DFT results

Calculations on PbCd4S3Se2 (No. 160) with HSE06 yield a calculated smallest direct gap of 1.592 eV.

With HSE12s, we obtain for Mg2SiO4 (No. 164) (uniaxial strain ε = -2.25% along [1-100]) a calculated smallest direct gap of 7.133 eV and a median energy of the optical transitions of 14.90 eV. Experimentally, unstrained Mg2SiO4 (forsterite, Pnma) has a band gap of 8.7 eV (300 K, normal-incidence specular reflectance).

Calculations on ZnH12TeO9 (No. 146) with evGW0@r2SCAN yield a calculated smallest direct gap of 7.101 eV.

With PBEsol, we obtain for CaSO4 (No. 88) (at the lattice parameters of CaSeO4) a calculated smallest direct gap of 5.663 eV.

With HSE06, we obtain for PbS (No. 186) (ε_biax = +1% in the (0001) plane) a calculated smallest direct gap of 0.726 eV. When unstrained PbS (rocksalt, Fm-3m) is measured, the smallest direct gap is 0.41 eV (300 K, direct).

With PBEsol, we obtain for NaAu3HfTe4 (No. 215) a calculated smallest direct gap of 0.784 eV.

With HSE06@PBE, we obtain for NaMgSb (No. 129) (uniaxial strain ε = -2% along [110]) a calculated smallest direct gap of 1.746 eV.

Calculations on Al8P3Sb5 (No. 156) (at the lattice parameters of Ga8P3Sb5) with HSE06 yield a calculated smallest direct gap of 0.689 eV.

Calculations on rhombohedral beta-CuCNS with LDA yield a calculated smallest direct gap of 2.379 eV. In experiments on CuCNS (rhombohedral beta-CuCNS, R3m), the smallest direct gap is 3.84 eV (film, UV-vis absorption).

Calculations on HfAl2F8 (No. 12) (ε_biax = +2% in the (010) plane) with DD-PBE0 yield a calculated smallest direct gap of 5.885 eV.

With B1WC, we obtain for TiMo2S8 (No. 164) (under 1 GPa pressure) a calculated smallest direct gap of 0.770 eV.

Calculations on C9H5N (No. 2) (ε_biax = +1.5% in the (010) plane) with HSE06+D3(BJ) (remark: doubtful: the cell may not be fully relaxed) yield a calculated smallest direct gap of 3.927 eV and a hole mass (harmonic mean over directions) of 3.310 m_e.

Calculations on HP3-SiS2 (+2.4% shear deformation between [110] and [001]) with HSE06 yield a calculated smallest direct gap of 4.399 eV, an energy relative to the unstrained cell of 1.318 meV/atom and a shear stress of 0.778 GPa.

With DD-r2SCANH, we obtain for Sr3Pb5O8 (No. 107) a calculated smallest direct gap of 3.419 eV and a median energy of the optical transitions of 6.461 eV.

Calculations on Si7C (No. 25) (at the lattice parameters of Ge7C) with MS2 yield a calculated smallest direct gap of 0.344 eV.

Calculations on Li4HF3 (No. 221) (uniaxial strain ε = -1.5% along [111]) with LDA yield a calculated smallest direct gap of 6.952 eV.